| Formula | Space group | Case | Theory | Remark | Result | measured |
|---|---|---|---|---|---|---|
| LaAgSb$_{2}$ | P4/nmm | neutral vacant Sb site (8-fold site), 32 atoms/cell | r2SCAN | - | average outward displacement of the defect's nearest neighbors -0.015 Å; largest displacement magnitude among host-lattice atoms 0.050 Å | - |
| KPbF$_{2}$Br | Cmcm | - | PBEsol | - | hole eff. mass (directional harmonic avg.) 1.976 mₑ; G$_{Hill}$ 9.30 GPa; aggregate Young's modulus Y (VRH) 25.01 GPa; VRH Poisson's ratio 0.344; polycrystalline longitudinal sound velocity 2.680 km/s | - |
| Sr$_{5}$Ga$_{2}$Al$_{3}$Sn | P$\bar{6}$m2 | neutral vacant Al site, 33 atoms/cell | r2SCAN+SOC | - | DOS within ~0.4 eV of E$_{F}$ 0.322 states/eV per atom | - |
| rutile-type NiF$_{2}$ | - | Sb dopant on a Ni site, 1/8 substitution | PBEsol | doubtful: the moment doesn't fit the electron count, so bands are partly filled on this k-mesh | total magnetic moment per cell 1.684 μB; largest single-site spin moment (m$_{max}$) 1.549 μB | - |
| TaIr$_{2}$ (001) surface | I4$_{1}$/amd | slab thickness = 12.0 Å | r2SCAN | - | DOS within ~0.2 eV of E$_{F}$ 0.591 states/eV per atom | - |
| Hf$_{6}$PtAl$_{2}$ | P$\bar{6}$2m | - | r2SCAN | - | cell length a 7.912 Å; unit cell dimension c 3.345 Å | a = 7.905, c = 3.344 Å (polycrystal, X-ray powder diffraction) |
| Sr3PbBa2B2N6 | I4mm | - | r2SCAN | - | density ρ 5.304 g/cm3; mean NN distance 1.988 Å; cell length a 5.647 Å; unit cell dimension c 16.70 Å; average Sr nearest-neighbor distance 2.464 Å; average Pb nearest-neighbor distance 2.200 Å | - |
| Co2CuF8Sr | No. 65 | (010) surface plane, 10.8 Å thick layer | HSE06 | - | IP 6.90 eV | - |
| Sr$_{4}$Zn$_{3}$F$_{14}$ | P$\bar{6}$2m | O dopant on a F site (site 4 of 4), 1/28 substitution | PBEsol | - | computed largest gap near E$_{F}$ 4.252 eV; computed energy separation between the highest filled and lowest empty states 0.000 eV | - |
| Rb2CuTaS4 | Fddd | neutral Rb vacancy, 32-atom cell, from the pure elements | r2SCAN+D3(BJ)-ATM | doubtful: it includes the strain energy of another functional's geometry | defect formation enthalpy ΔH$_{f}$ 3.87 eV | - |
| Ba6PdN | C2/m | - | PBEsol | - | DOS within ~0.4 eV of E$_{F}$ 1.057 states/eV per atom | - |
| Ge5Si9C2 | Cm | Pb substituting for Si (site 6 of 9), 1 in 27 | SCAN+rVV10 | doubtful: it includes the strain energy of another functional's geometry | substitution energy E$_{sub}$ 1.60 eV | - |
| In$_{2}$AlF$_{5}$ | C2/c | Tl dopant on an In site, 1/8 substitution | LDA | doubtful: the cells may differ in a second way, such as a distortion that only some of them made, so their differences needn't come from the stated change | computed largest gap near E$_{F}$ 2.222 eV; computed energy separation between the highest filled and lowest empty states 2.222 eV | - |
| HfCoAl$_{2}$ | - | (001) slab, ca. 13 Å thick, in the ordered crystal's own setting, outermost Al sites occupied by In | HISS | - | WF 3.78 eV | - |
| Hf2Nb2Se3STe4 | P1 | - | LDA | doubtful: it includes the strain energy of another functional's geometry | mixing enthalpy with respect to Cm HfNbSe$_{2}$Te$_{2}$ and Cm HfNbS$_{2}$Te$_{2}$ 4.324 meV per atom | - |
| SnZnS$_{2}$ | Cm | two-dimensional crystal, 1 ML | HSE06+D3 | - | computed VBM–CBM gap 2.57 eV | - |
| ordered FeS$_{0.5}$Se$_{0.5}$ | P4mm | - | rVV10 | doubtful | DOS within ~0.4 eV of E$_{F}$ 0.778 states/eV per atom | - |
| Ba2Ir2BSn2 | C2/m | Pb substituting for Sn, 1 in 8 | r2SCAN | - | cell length a 12.46 Å; lattice constant b 4.619 Å; unit cell dimension c 8.162 Å; ⟨d⟩ from the doped site to its 3 NNs 2.740 Å; volume change per atom 0.318 % | - |
| ordered Hf$_{0.5}$Zr$_{0.5}$GeAs | P4mm | Si dopant on an As site (5-fold site), 1/8 substitution | r2SCAN | - | substitution energy E$_{sub}$ 1.57 eV | - |
| NiCu | Pmma | - | PET-OMat-S (machine-learned potential) | - | atomic volume 11.2 Å^3/atom | - |
| Cu$_{2}$MnZrS$_{4}$ | Fmm2 | - | PBEsol+DMFT | - | largest long-lived d-shell local moment in the paramagnetic state 4.650 μB; instantaneous d-shell moment (maximum over sites) 4.690 μB | - |
| Y$_{3}$Cu$_{4}$Si$_{2}$ | C2/m | - | PET-OMat-S (machine-learned potential) | - | atomic volume 18.5 Å^3/atom | - |
| CuInS$_{2}$ (11$\bar{2}$0) surface | R3m | slab thickness = 5.8 Å | HSE06 | - | computed direct band gap 1.161 eV | bulk CuInS2 (chalcopyrite, I-42d): band gap 1.53 eV (single crystal, 300 K, spectroscopic ellipsometry) |
| Mg8Pt2Bi3 | Cmmm | - | HSE06 | - | computed VBM–CBM gap 0.00 eV | - |